DFT results

Ga₃P₂Sb (P3m1, #156), -3% biaxial strain in the (0001) plane, other dimensions held by rSCAN -> theoretical smallest direct gap 0.264 eV [observed: Ga3P2Sb (alloy, F-43m): band gap 1.7 eV (film, spectroscopic ellipsometry)]